Computed values

With PBEsol+U, we obtain for CdZn5S6 in #156 (pressurized to 0.5 GPa) a calculated minimum direct energy gap of 1.643 eV.

With GW (G0W0 from PBE), we obtain for rock salt calcium monoselenide in #225 a calculated minimum direct energy gap of 4.536 eV. Measurements on CaSe (Fm-3m) find a smallest direct gap of 4.9 eV.

Calculations on monoclinic gallium sesquioxide ([010] axis strained uniaxially by +2%) with r²SCAN yield a calculated minimum direct energy gap of 2.532 eV. In the lab, unstrained Ga2O3 (β, C2/m) shows a smallest direct gap of 4.9 eV (ARPES).

With LDA, we obtain for a 2D sheet of SnS (stannous sulfide) (biaxially strained in plane by +1.5%) a calculated minimum direct energy gap of 1.288 eV.

With HSE03, we obtain for SiGeO4 in #65 a calculated minimum direct energy gap of 4.407 eV.

Calculations on GaAl2Sb3 in #44 with HSE06@PBE yield a calculated minimum direct energy gap of 1.595 eV.

Calculations on Ca2TiSnO6 in #123 with HSE yield a calculated minimum direct energy gap of 4.571 eV.

Calculations on Sr2SnTiO6 in #123 (using the Ba2SnTiO6 cell parameters) with vdW-DF-cx yield a calculated minimum direct energy gap of 2.277 eV.

Calculations on Ge3SO6 in Cmcm (at 2 GPa) with PBE0@PBE yield a calculated minimum direct energy gap of 4.713 eV.

With r2SCAN+rVV10, we obtain for Mg2YPO6 in #9 a calculated minimum direct energy gap of 4.236 eV.

Calculations on MgCdZn2O4 in Amm2 with HSE06@PBE yield a calculated minimum direct energy gap of 2.276 eV.

With HSE06@PBE, we obtain for SeF4 (selenium(IV) fluoride) in #19 a calculated minimum direct energy gap of 5.683 eV.